1. BaAs$_2$ (P2$_1$/m): MS0 volume per atom 29 Å³/atom; vs experimental value: BaAs2 (Pc): volume 28.99 Å³/atom (diffraction)
2. ordered Mg$_{0.25}$Cd$_{0.75}$Se$_{0.5}$Te$_{0.5}$ (Cmm2): PBEsol (remark: without LO-TO splitting) maximum zone-center phonon frequency (no LO-TO splitting) 269 cm⁻¹
3. B2 MoAl: LDA volume per atom 15 Å³/atom
4. CdAl4As4Te (R3m): PBEsol hole effective mass (harmonic mean over directions) 0.318 m_e, Hill shear modulus 31.13 GPa, aggregate Young's modulus Y (VRH) 80.44 GPa, C11 111.7 GPa, C12 41.05 GPa
5. ScSi$_2$NbO$_8$ (I$\bar{4}$m2): LDA volume per atom 10 Å³/atom
6. Rb2AgAuTe2 (P-6m2): mBEEF volume per atom 35 Å³/atom
7. ScAgGa (Cmcm): HSE06 volume per atom 19 Å³/atom
8. Ca2PtGaO6 (R-3): HSE06 E$_f$ -1.8 eV per atom